1. rhombohedral Cd3SeTe3Zn in R3m: DFT-LDA computed smallest direct gap 0.399 eV
2. cubic AgNNi3 in Pm-3m, +3% equibiaxial strain in (001), other strain components zero: r2SCAN meta-GGA (remark: without LO-TO splitting) highest zone-center phonon 536 cm⁻¹
3. TiTa3Si2 in Fmm2, +1.5% biaxial strain in the (001) plane, other dimensions held: MS-PBEl density of states within about 0.2 eV of the Fermi level 0.606 states/eV per atom
4. rhombohedral AuBr6Cs in R-3: HSE06 hybrid DFT computed smallest direct gap 1.567 eV
5. tetragonal Ag4Br5Li in I4/m: SevenNet-l3i5 (machine-learned potential) volume 24.5 Å³ per atom
6. AlSiSe in R-3m, on the lattice of AlSiS: HSE06 hybrid DFT computed band gap 1.47 eV
7. stannite CdCu2Se4Sn, uniaxially strained by +1.5% along [001]: PET-MAD-S 1.6 (machine-learned potential) volume 24.7 Å³ per atom; vs lab value: unstrained CdCu2Se4Sn (I-42m): volume = 24.26 Å³/atom (diffraction)
8. orthorhombic IrSi2 in Cmce: DFT (PBEsol) (remark: without LO-TO splitting) highest zone-center phonon 454 cm⁻¹
9. SrPdAg4 in P-6m2: vdW-DF-cx volume 20.5 Å³ per atom
10. BaSr2Mg6N6 in P-31m: HSE06 hybrid DFT computed band gap 2.64 eV
11. tetragonal BiLi2O4Tl in I-42m: MACE-MPA-0 (machine-learned potential) formation energy -1.41 eV per atom
12. K2NiF4-type Rb2MgF4 in I4/mmm: DFT (PBEsol) (remark: without LO-TO splitting) highest zone-center phonon 412 cm⁻¹
13. rhombohedral Hg6S5Se in R3m: DFT (PBEsol) elastic constant C44 13.04 GPa, Poisson's ratio (Hill average) 0.379, longitudinal speed of sound in a polycrystal 3.199 km/s, transverse speed of sound in a polycrystal 1.412 km/s, elastic Debye temperature 160.4 K
14. Al2S3 in C2/m, -3% biaxial strain in the (001) plane: GLLB-SC computed band gap 4.23 eV; vs lab value: unstrained Al2S3 (P61): band gap = 4.1 eV
15. hexagonal S2Te2TiW in P-6m2, uniaxially strained by +2% along [11-20]: HSE06 hybrid DFT computed band gap 0.00 eV
16. rhombohedral Ga3Ge4InO14 in R-3m: r2SCAN+D3(BJ) (remark: doubtful) hole mass (harmonic mean over directions) 1.098 m_e
17. Ta2MoIr in Fm-3m, on the lattice of Ta2NbIr: r2SCAN meta-GGA mean distance to the nearest neighbour 2.787 Å, mean distance from the Mo site to its 8 nearest neighbours 2.787 Å
18. monoclinic GaInSe2 in Cc: SevenNet-l3i5 (machine-learned potential) volume 28.4 Å³ per atom
19. tetragonal Al3NiPtRu in P4mm: optB88-vdW density of states within about 0.4 eV of the Fermi level 0.316 states/eV per atom
20. cubic BiIn4Sb3 in P-43m: r2SCAN meta-GGA highest zone-centre vibration of the computed cell 169.6 cm⁻¹, energy of mixing from InSb and InBi in the F-43m structure 3.854 meV/atom
21. tetragonal CdHgTe4Zn2 in P-4m2: DFT (PBEsol) (remark: doubtful) lattice thermal conductivity along the c axis at 300 K 1.776 W/(m K)
22. Ti3Pt4 in I4/mmm, -0.8% uniaxial strain along [100]: r2SCAN meta-GGA density of states within about 0.2 eV of the Fermi level 0.710 states/eV per atom, energy relative to the unstrained cell 0.273 meV/atom, uniaxial stress, positive in tension -0.652 GPa
23. rhombohedral CaGe8Mg3 in R-3m: HISS density of states within about 0.4 eV of the Fermi level 0.156 states/eV per atom
24. rhombohedral AsCdGaO in R3m: MACE-MPA-0 (machine-learned potential) elastic constant C44 10.84 GPa, Poisson's ratio (Hill average) 0.398, longitudinal speed of sound in a polycrystal 4.009 km/s, transverse speed of sound in a polycrystal 1.652 km/s, elastic Debye temperature 204.6 K